DFT results

Task: estimate the rMS-RPBEl result for Au2InGaSe4 (space group I-42m).
Answer: atomic volume 26 A^3/atom

Task: estimate the MACE-MPA-0 (machine-learned potential) result for CuHg₃ (space group Pm-3m, no. 221).
Answer: atomic volume 21 A^3/atom

Task: estimate the BEEF-vdW result for Zn₄SeS₂Te (space group Pmm2, no. 25) (remark: doubtful: it relaxed to a cell whose proportions differ from the given one's by over 8%).
Answer: atomic volume 25 A^3/atom

Task: estimate the mBEEF result for AlCuCa (space group P-6m2, no. 187).
Answer: atomic volume 22 A^3/atom

Q: What does rev-vdW-DF2 give for Zr₂HfS₂Se₄ (space group P3m1, no. 156)?
A: The atomic volume is 24 A^3/atom.

Q: What does hybrid DFT (HSE06) give for BiCa (space group P6₃/mmc, no. 194) (-1.6% biaxial strain parallel to (0001))?
A: The atomic volume is 34 A^3/atom.

Task: estimate the r²SCAN+D3(BJ) result for HfMg₂O₄ (space group C2/m, no. 12).
Answer: atomic volume 13 A^3/atom

In experiments on BaSi2 (P-3m1) at ambient pressure, the volume is 25.20 Å³/atom (diffraction).
Task: estimate the r²SCAN+D3(BJ) result for trigonal BaSi2 (space group P-3m1) (at 2 GPa).
Answer: atomic volume 24 A^3/atom

Task: estimate the BEEF-vdW result for W₂NbS₄Te₂ (space group Cm, no. 8) (under 1.5 GPa).
Answer: atomic volume 21 A^3/atom

Q: What does mBEEF give for Al₃Cu₂Ag (space group P-3m1, no. 164)?
A: The atomic volume is 14 A^3/atom.

Measurements on EuSi2 (P6/mmm) find a volume of 21.24 Å³/atom (diffraction).
Task: estimate the hybrid DFT (HSE06) result for EuSi₂ (space group P6/mmm, no. 191) (remark: not the ground state; doubtful: it relaxed to a cell whose proportions differ from the given one's by over 8%).
Answer: atomic volume 21 A^3/atom

Task: estimate the DFT (PBEsol) result for Na₄H₂ClBr (space group P2/m, no. 10) (under 6 GPa).
Answer: atomic volume 16 A^3/atom